Q: What does r²SCAN, at 300 K with vibrations give for polar orthorhombic HfO2 [Pca2_1, No. 29]?
A: The volume at 300 K with vibrations by r2SCAN is 11.23 Å³ per atom.
Experimentally, HfO2 (P21/c) has a volume of 11.53 Å³/atom (diffraction).

Q: What does AFQMC on the volume (against r²SCAN) give for monoclinic GaAlO3 [C2/m, No. 12]?
A: The correction by AFQMC to the volume is 0.6 %.

Task: estimate the DFT-r2SCAN result for La2TiO5 [I4mm, No. 107].
Answer: magnetic moment 0.0 μB/atom

Q: What does HSEsol give for monoclinic TlGaS2?
A: The formation energy is -0.7 eV/atom.

Task: estimate the DFT-r2SCAN result for CaNiSb [F-43m].
Answer: density 5.61 g/cm³, energy above competing phases 162 meV/atom, cohesive energy 3.68 eV/atom and states at Fermi level 0.97 per eV per atom

Q: What does r²SCAN+U give for Rb2FeCl4 [I4/mmm]?
A: The volume is 29 Å³/atom.

Task: estimate the r²SCAN+U+rVV10 result for FeBrCl2 [C2/m].
Answer: volume 25 Å³/atom

Q: What does rev-vdW-DF2 give for ordered Cd0.5Zn0.5Te [R3m, No. 160]?
A: The volume is 32 Å³/atom.

Q: What does r²SCAN+D4 give for NH4H2PBr2 [P2_1/m, No. 11]?
A: The magnetic moment is 0.0 μB/atom.

Task: estimate the DFT-HSE06 result for SrI2 [Pbca, No. 61].
Answer: calculated least direct gap 4.87 eV

Task: estimate the DFT-r2SCAN result for MnCrF6 [R-3, No. 148].
Answer: largest atomic moment 3.28 μB and magnetisation 0.00 T

Task: estimate the DFT-r2SCAN result for MgCoNiGa [F-43m, No. 216].
Answer: volume 13 Å³/atom

Q: What does an optimally tuned hybrid (PBE-based, with a spin-orbit correction) give for BaSrTiO4 [Cmcm, No. 63]?
A: The calculated excess of the least direct gap over the band gap, by the optimally tuned hybrid is 0.00 eV.

Task: estimate the DFT-PBE result for elpasolite Cs2NaBiF6 [Fm-3m].
Answer: density 4.96 g/cm³, energy above competing phases -43 meV/atom and cohesive energy 3.86 eV/atom

Task: estimate the DFT-r2SCAN result for YBeC [P-6m2, No. 187].
Answer: magnetic moment 0.0 μB/atom

Task: estimate the r²SCAN+rVV10 result for AlSiTe [R-3m].
Answer: volume 27 Å³/atom

Q: What does DFT-PBE give for YTiSi [Pnma]?
A: The density is 4.45 g/cm³, the energy above competing phases is 63 meV/atom, the cohesive energy is 5.29 eV/atom and the states at Fermi level is 1.01 per eV per atom.

Task: estimate the r²SCAN+U result for MgFeGe2O6 [C2/c, No. 15].
Answer: volume 11 Å³/atom

Task: estimate the DFT-r2SCAN result for MnAg11O2 [C2/m].
Answer: magnetic moment 0.0 μB/atom

Q: What does DFT-r2SCAN give for KLi2BaTe4 [I4mm, No. 107]?
A: The bulk modulus is 26 GPa.

Task: estimate the DFT-r2SCAN result for L21 Au2MnAl.
Answer: density 12.26 g/cm³, energy above competing phases 16 meV/atom, cohesive energy 3.79 eV/atom and states at Fermi level 0.36 per eV per atom

Q: What does r²SCAN+U give for CaTiF4 [I41/amd]?
A: The density is 3.66 g/cm³ and the energy above competing phases is 12 meV/atom.

Q: What does r²SCAN+U give for Cr2O3 [Immm, No. 71]?
A: The volume is 10 Å³/atom.
In the lab, Cr2O3 (R-3c) shows a volume of 9.66 Å³/atom (diffraction).

Q: What does r²SCAN+U+rVV10 give for MnNbCl6 [R-3, No. 148]?
A: The volume is 23 Å³/atom.